Calculated properties

1. rhombohedral lead zirconate [R3m, no. 160]: DFT-PBEsol energy relative to the Pm-3m phase -57.57 meV/atom
2. Cd₃BeSe₃Te [P3m1, no. 156]: DFT-PBEsol (remark: doubtful) total (electronic + ionic) dielectric constant 11
3. TiSiC₂ [P3m1, no. 156]: DFT-PBE C13 102.7 GPa, C33 351.8 GPa, C44 48.33 GPa, isotropic Poisson ratio (VRH) 0.304, speed of sound (longitudinal, polycrystalline) 9.116 km s⁻¹, transverse acoustic velocity v_T in polycrystalline form 4.839 km s⁻¹
4. Al₂B₂N₃As [Amm2, no. 38]: DFT-PBE formation energy -0.3 eV per atom
5. Nb₂WMo₂ [C2/m, no. 12], uniaxial [010] strain of +2.4%, laterally clamped: PET-MAD-S 1.6 (machine-learned potential) elastic strain energy 7.690 meV/atom, uniaxial stress σ (positive in tension) 6.102 GPa
6. Ta₂CrC₃ [Immm, no. 71], biaxially strained by -1% in the (001) plane: DFT-PBEsol N(E) within ~0.2 eV of E_F 0.395 states/eV per atom, spin polarization near the Fermi level 21.01 %, maximum spin magnetic moment on a single atom 1.989 Bohr magnetons, elastic strain energy 4.272 meV/atom, mean in-plane stress σ_∥ (positive = tensile) -6.529 GPa
7. diniobium carbide (Nb₂C) [R-3m, no. 166]: DFT-PBEsol volume per atom 14 Å^3/atom
8. SnSiO₄ [Cmmm, no. 65], (100) biaxial strain, ε_∥ = +1.6%, ε_⊥ = 0: GW (G0W0 from PBE) computed E_gap 3.2 eV
9. Fe5Pt [P-3m1]: DFT-PBEsol magnetization M 2.3 μB/atom
10. Cs₂CuF₆ [Fm-3m, no. 225], (001) biaxial strain, ε_∥ = -4.5%, ε_⊥ = 0: rSCAN magnetization M 0.1 μB/atom
11. In4TeSe2S [P3m1]: PBE+D3(BJ) VRH shear modulus G 14.10 GPa, Hill-averaged Young's modulus 35.94 GPa, C11 60.18 GPa, C12 19.39 GPa, C13 13.03 GPa
12. fcc copper: BLYP volume per atom 12 Å^3/atom [observed: volume = 11.50 Å³/atom (diffraction)]
13. NbW₂MoSi₈ [Cmmm, no. 65], biaxially strained by -3% in the (100) plane: PET-OMat-S (machine-learned potential) elastic strain energy 43.83 meV/atom, mean in-plane stress σ_∥ (positive = tensile) -18.14 GPa
14. InSn [Cmme, no. 67], biaxially strained by -3% in the (100) plane: DFT-PBE cell length a 4.797 Å, b-axis lattice constant 4.498 Å, c 10.24 Å, calculated density 7.021 g/cc, average nearest-neighbor distance 3.288 Å, min. In–1NN distance 3.288 Å
15. ScGaAlInO₆ [R3, no. 146], +1.5% axial strain in the [0001] direction: GW (G0W0 from PBEsol) computed E_gap 5.1 eV
16. Li₃Ag₃H₅Br [P3m1, no. 156]: DFT (LDA) N(E) within ~0.4 eV of E_F 0.086 states/eV per atom